First-principles data

RbSc13Ti6S32 [P-1] by r²SCAN+rVV10 → average volume per atom 22.2 A^3/atom
Cu2NiSi [P4/nmm] by r²SCAN → bulk modulus 182 GPa
CeTh3O8 [Pm-3m] by r²SCAN → average volume per atom 14.3 A^3/atom
Cu24Al7Sb [Imm2], (301) facet by r²SCAN → surface energy 1.41 J/m^2
Pd3Al4 [R-3m] by r²SCAN → volumetric mass density 6.61 g/cm3, signed distance to the hull of all other phases (positive above) 33 meV per atom, cohesive energy of the solid 4.62 eV/atom, total density of states (TDOS) at EF 0.35 per eV per atom
KTl4In5Se10 [I4/mcm] by HSE → theoretical E_gap 1.37 eV
Ru3BiSb5 [Pc] by r²SCAN+rVV10 → bulk modulus 126 GPa
Zr2Sn [Pnma] by r²SCAN → volumetric mass density 7.18 g/cm3, signed distance to the hull of all other phases (positive above) 78 meV per atom, cohesive energy of the solid 5.37 eV/atom, total density of states (TDOS) at EF 0.64 per eV per atom
NiGaSn [F-43m] by r²SCAN → formation energy from the elements -0.24 eV/atom
BaPd5 [P6/mmm], neutral vacancy on the Pd sublattice (VPd) by r²SCAN with the RPA's correction → RPA-corrected palladium vacancy formation energy 0.86 eV
Sr5Ta6O20 [Cm] by r²SCAN+rVV10 → net magnetization 0.00 μB per atom
Lu4Mn4B13C3 [Pm], (001) surface by r²SCAN → surface energy 2.55 J/m^2
Cs2CaF4 [I4/mmm] by PBEsol ΔSCF, scaled to measurement → predicted lowest Ce³⁺ 4f → 5d excitation energy 4.03 eV
Cd3Zn7Al4Se15 [Cm], neutral Cd vacancy by r²SCAN → net moment change per monovacancy (ΔM_vac) 0.00 Bohr magnetons
KBa7Sb3Te3 [R3], (3-1-21) facet by r²SCAN+rVV10 → surface energy 0.57 J/m^2
CoCu3Be8 [R3m], (01-12) facet by r²SCAN → surface energy 2.43 J/m^2
LiSrCaMg2ScN4 [P2_1/m] by r²SCAN → volumetric mass density 3.42 g/cm3, signed distance to the hull of all other phases (positive above) 36 meV per atom, cohesive energy of the solid 4.28 eV/atom
LiCr2N3 [P-3m1] by r²SCAN → average volume per atom 8.8 A^3/atom
CsPr3Ru4Ir4Sn2Si6 [P-4m2] by r²SCAN → bulk modulus 79 GPa
Ca3Ni2O6 [R-3c] by r²SCAN+U+rVV10 (remark: the magnetic order is undecided) → net magnetization 0.18 μB per atom
Cu3SbS3 [Pnma], (210) surface by r²SCAN+rVV10 → surface energy 0.52 J/m^2
W7N8 [Cmmm] by r²SCAN → formation energy from the elements -0.40 eV/atom
K4Na14Ba9O18 [P4mm] by HSE → theoretical smallest direct gap 3.06 eV
NaHf2N3 [P6_3/mmc] by HSE → theoretical smallest direct gap 3.59 eV